{"formula": "Ca2HgZnSe4", "sg": "R3m", "xc": "vdW-DF2", "atomic volume [Å³/atom]": 33.4}
{"formula": "tetragonal ordered PbSe0.5Te0.5", "sg": "P4/nmm, No. 129", "case": "+1.6% biaxial strain in the (001) plane", "xc": "HISS", "theoretical VBM–CBM gap [eV]": 0.99, "experiment": "unstrained PbSe0.5Te0.5 (alloy, Fm-3m): band gap 0.3 eV (300 K, optical gap)"}
{"formula": "orthorhombic ordered Rb0.5Li0.5I", "sg": "Immm, No. 71", "xc": "DFT (r2SCAN)", "ΔE_f [eV atom⁻¹]": -1.67}
{"formula": "monoclinic ordered Sr0.5Ca1.5Si0.5Ge0.5O4", "sg": "C2, No. 5", "xc": "HSE06+BSE", "refractive index at 589 nm including excitonic effects": 1.840}
{"formula": "cubic VScBa2O6", "sg": "Fm-3m, No. 225", "xc": "DSH", "theoretical minimum direct band gap [eV]": 3.499}
{"formula": "defect chalcopyrite Ga2MnSe4", "case": "-3.6% biaxial strain in the (001) plane", "xc": "DFT (LDA)", "remark": "without LO-TO splitting", "highest-frequency Γ mode without LO–TO splitting [cm⁻¹]": 266, "experiment": "unstrained Ga2MnSe4 (I-4): highest zone-centre phonon 255.3 cm⁻¹ (single crystal, 295 K, polarised Raman)"}
{"formula": "orthorhombic ordered Si0.5Sn0.5O2", "sg": "Cmmm, No. 65", "xc": "DFT (PBEsol)", "atomic volume [Å³/atom]": 9.9}
{"formula": "orthorhombic ordered Ga0.75Al0.25As0.25P0.75", "sg": "Pmm2, No. 25", "xc": "DFT (PBEsol)", "atomic volume [Å³/atom]": 20.8}
{"formula": "trigonal PNO", "sg": "P32, No. 145", "xc": "DFT (r2SCAN)", "ε(0)": 7.0}
{"formula": "trigonal ordered In0.5Ga0.5P0.5As0.5", "sg": "P3m1, No. 156", "case": "-1.6% biaxial strain in the (10-10) plane", "xc": "r2SCAN-L", "theoretical VBM–CBM gap [eV]": 0.30}
{"formula": "orthorhombic PtCs2I2Br2", "sg": "Pmm2, No. 25", "xc": "DFT (PBEsol)", "ΔE_f [eV atom⁻¹]": -1.21}
{"formula": "SrMgZn2Ge2", "sg": "P-3m1", "case": "-2.4% biaxial strain in the (0001) plane", "xc": "PET-MAD-S 1.6 (machine-learned potential)", "ΔE vs. the undeformed cell [meV atom⁻¹]": 11.24, "mean biaxial stress (tension positive) [GPa]": -3.863}
{"formula": "Ru2IrNi2Al5", "sg": "P4mm", "case": "+3% uniaxial strain along [100]", "xc": "PET-OMat-S (machine-learned potential)", "ΔE vs. the undeformed cell [meV atom⁻¹]": 6.769, "tension-positive uniaxial stress [GPa]": 5.456}
{"formula": "hexagonal W2N", "sg": "P63/mmc, No. 194", "case": "+3% biaxial strain in the (10-10) plane", "xc": "DFT (r2SCAN)", "mean density of states in a window of roughly ±0.2 eV centred on E_F [states/eV per atom]": 0.552, "ΔE vs. the undeformed cell [meV atom⁻¹]": 38.79, "mean biaxial stress (tension positive) [GPa]": 15.69}
{"formula": "MgZn4S3Se2", "sg": "R3m", "xc": "MACE-MPA-0 (machine-learned potential)", "ΔE_f [eV atom⁻¹]": -0.88}
{"formula": "tetragonal InLa2CaS", "sg": "P4/mmm, No. 123", "xc": "HISS", "theoretical VBM–CBM gap [eV]": 0.00}